DFT results

GGA-PBEsol run on Ag₃GdIn₃Y₂ in No. 38, (001) biaxial strain, ε = +0.5% finished: lattice parameter a = 4.029 Å, unit-cell parameter b = 13.33 Å, unit-cell parameter c = 7.622 Å, density = 8.140 g cm⁻³, mean distance to the closest neighbouring atom = 2.917 Å, minimum first-shell coordination distance d_min of In = 2.810 Å
GGA-PBEsol run on B₄Mn₃ in No. 71, (100) biaxial strain, ε = -0.8% finished: lattice parameter a = 2.952 Å, unit-cell parameter b = 2.915 Å, unit-cell parameter c = 12.53 Å, density = 6.407 g cm⁻³, mean distance to the closest neighbouring atom = 1.900 Å, minimum first-shell coordination distance d_min of B = 1.695 Å [experimental value: B4Mn3 (Immm): a = 2.96, b = 3.032, c = 12.86 Å (diffraction, on the paper's own axes); unstrained B4Mn3 (Immm): density 6.12 g/cm³]
r²SCAN+rVV10 run on Cl₆In₂Zr in No. 162 finished: lattice parameter a = 7.522 Å, unit-cell parameter c = 5.801 Å, density = 3.116 g cm⁻³, mean distance to the closest neighbouring atom = 2.621 Å, minimum first-shell coordination distance d_min of Zr = 2.481 Å, first-shell Zr bond distance (max.) = 2.481 Å
GGA-PBEsol run on BCo₆Ge₂ in No. 189 finished: lattice parameter a = 6.330 Å, unit-cell parameter c = 2.710 Å, density = 9.000 g cm⁻³, mean distance to the closest neighbouring atom = 2.234 Å
GGA-PBEsol run on PbCdSn2Se4 in Fmmm finished: lattice parameter a = 8.390 Å, unit-cell parameter b = 8.422 Å, unit-cell parameter c = 11.71 Å, density = 7.005 g cm⁻³, mean distance to the closest neighbouring atom = 2.876 Å
r²SCAN run on Mo₆Nb₅Ta in No. 71, (100) biaxial strain, ε = +1.5% finished: lattice parameter a = 4.479 Å, unit-cell parameter b = 6.540 Å, unit-cell parameter c = 13.85 Å, density = 9.994 g cm⁻³, mean distance to the closest neighbouring atom = 2.772 Å, minimum first-shell coordination distance d_min of Ta = 2.775 Å
HSE run on Br₂HfI₄In₂ in No. 12, (100) biaxial strain, ε = -3% finished: lattice parameter a = 13.57 Å, unit-cell parameter b = 7.908 Å, unit-cell parameter c = 7.911 Å, density = 5.114 g cm⁻³, mean distance to the closest neighbouring atom = 2.887 Å, minimum first-shell coordination distance d_min of Hf = 2.576 Å
r²SCAN run on AgBiCu₂F₈ in No. 82 finished: lattice parameter a = 5.585 Å, unit-cell parameter c = 10.27 Å, density = 6.181 g cm⁻³, mean distance to the closest neighbouring atom = 1.984 Å, minimum first-shell coordination distance d_min of Cu = 1.908 Å, first-shell Cu bond distance (max.) = 1.911 Å
HSE run on F₆GeLiRb in No. 149, (112̄0) biaxial strain, ε = +1% finished: lattice parameter a = 5.221 Å, unit-cell parameter c = 6.140 Å, density = 3.225 g cm⁻³, mean distance to the closest neighbouring atom = 1.947 Å, minimum first-shell coordination distance d_min of Li = 2.041 Å, first-shell Li bond distance (max.) = 2.069 Å
GGA-PBEsol run on hexagonal close-packed zinc finished: lattice parameter a = 2.614 Å, unit-cell parameter c = 4.803 Å, density = 7.641 g cm⁻³, mean distance to the closest neighbouring atom = 2.614 Å [experimental value: a = 2.665, c = 4.947 Å (293 K), density 7.14 g/cm³ (hcp, 293 K)]
r²SCAN run on V2Mn4GeSi in P4/mmm, P4/mmm order with 67% unlike pairs (remark: doubtful) finished: lattice parameter a = 3.958 Å, unit-cell parameter c = 5.896 Å, density = 7.591 g cm⁻³, mean distance to the closest neighbouring atom = 2.457 Å
r²SCAN+rVV10 run on F₂PtS₂ in No. 12, at 3 GPa finished: lattice parameter a = 6.798 Å, unit-cell parameter b = 3.127 Å, unit-cell parameter c = 8.409 Å, density = 5.805 g cm⁻³, mean distance to the closest neighbouring atom = 1.961 Å, minimum first-shell coordination distance d_min of Pt = 2.019 Å
r²SCAN run on MoNb₆Pd in No. 139, (110) biaxial strain, ε = -1.5% finished: lattice parameter a = 4.601 Å, unit-cell parameter c = 12.90 Å, density = 9.245 g cm⁻³, mean distance to the closest neighbouring atom = 2.799 Å, minimum first-shell coordination distance d_min of Pd = 2.799 Å, first-shell Pd bond distance (max.) = 2.799 Å
r²SCAN run on NiAs-type AlAs in P63/mmc, +2% biaxial strain in the (0001) plane finished: lattice parameter a = 3.836 Å, unit-cell parameter c = 5.843 Å, density = 4.545 g cm⁻³, mean distance to the closest neighbouring atom = 2.653 Å, minimum first-shell coordination distance d_min of As = 2.653 Å, first-shell As bond distance (max.) = 2.653 Å [experimental value: unstrained AlAs (F-43m): density 3.73 g/cm³ (300 K)]
HSE06+D3 run on nitrogen in No. 12, at 0.5 GPa finished: lattice parameter a = 5.760 Å, unit-cell parameter b = 4.839 Å, unit-cell parameter c = 3.548 Å, density = 1.193 g cm⁻³, mean distance to the closest neighbouring atom = 1.102 Å, minimum first-shell coordination distance d_min of N = 1.102 Å [experimental value: N2 (solid) at ambient pressure: density 1.03 g/cm³]
r²SCAN run on BaCl₆Ni in No. 166, at 1 GPa finished: lattice parameter a = 9.151 Å, unit-cell parameter c = 7.793 Å, density = 3.603 g cm⁻³, mean distance to the closest neighbouring atom = 2.345 Å, minimum first-shell coordination distance d_min of Ba = 3.170 Å, first-shell Ba bond distance (max.) = 3.896 Å
r²SCAN run on Ni₂Si₂Zr in No. 139 finished: lattice parameter a = 3.751 Å, unit-cell parameter c = 9.642 Å, density = 6.484 g cm⁻³, mean distance to the closest neighbouring atom = 2.381 Å, minimum first-shell coordination distance d_min of Zr = 2.896 Å, first-shell Zr bond distance (max.) = 3.054 Å [experimental value: a = 3.75, c = 9.68 Å (diffraction)]
r²SCAN run on CuSe₂Sr in No. 63, (001) biaxial strain, ε = +1.2% finished: lattice parameter a = 4.338 Å, unit-cell parameter b = 20.69 Å, unit-cell parameter c = 4.766 Å, density = 4.800 g cm⁻³, mean distance to the closest neighbouring atom = 2.569 Å, minimum first-shell coordination distance d_min of Cu = 2.355 Å
HSE run on Cd₃HgSe₂Te₂ in No. 160, (101̄0) biaxial strain, ε = -1% finished: lattice parameter a = 4.521 Å, unit-cell parameter c = 43.61 Å, density = 6.200 g cm⁻³, mean distance to the closest neighbouring atom = 2.703 Å, minimum first-shell coordination distance d_min of Te = 2.787 Å, first-shell Te bond distance (max.) = 2.832 Å
r²SCAN run on yttrium sulfide in No. 70 finished: lattice parameter a = 7.953 Å, unit-cell parameter b = 11.10 Å, unit-cell parameter c = 23.59 Å, density = 3.496 g cm⁻³, mean distance to the closest neighbouring atom = 2.722 Å, minimum first-shell coordination distance d_min of Y = 2.713 Å [experimental value: Y2S3 (monoclinic, P21/m): density 3.87 g/cm³ (theoretical density)]
HSE run on wolframite-type indium niobate, (001) biaxial strain, ε = -2% finished: lattice parameter a = 4.750 Å, unit-cell parameter b = 5.674 Å, unit-cell parameter c = 5.239 Å, density = 6.393 g cm⁻³, mean distance to the closest neighbouring atom = 1.940 Å, minimum first-shell coordination distance d_min of O = 1.863 Å [experimental value: InNbO4 (P2/c): a = 4.836, b = 5.771, c = 5.144 Å (powder X-ray diffraction, on the paper's own axes)]
r²SCAN run on Y2RuZnC in P4/mmm finished: lattice parameter a = 4.952 Å, unit-cell parameter c = 3.870 Å, density = 6.234 g cm⁻³, mean distance to the closest neighbouring atom = 2.393 Å, minimum first-shell coordination distance d_min of C = 1.935 Å, first-shell C bond distance (max.) = 1.935 Å
r²SCAN run on Al₂Ru₃Si in No. 65, (100) biaxial strain, ε = +3% finished: lattice parameter a = 4.096 Å, unit-cell parameter b = 12.89 Å, unit-cell parameter c = 3.040 Å, density = 7.969 g cm⁻³, mean distance to the closest neighbouring atom = 2.553 Å, minimum first-shell coordination distance d_min of Si = 2.551 Å
r²SCAN run on Pt₈Sn in No. 139, (110) biaxial strain, ε = -0.8% finished: lattice parameter a = 8.436 Å, unit-cell parameter c = 3.963 Å, density = 19.78 g cm⁻³, mean distance to the closest neighbouring atom = 2.791 Å, minimum first-shell coordination distance d_min of Sn = 2.788 Å, first-shell Sn bond distance (max.) = 2.821 Å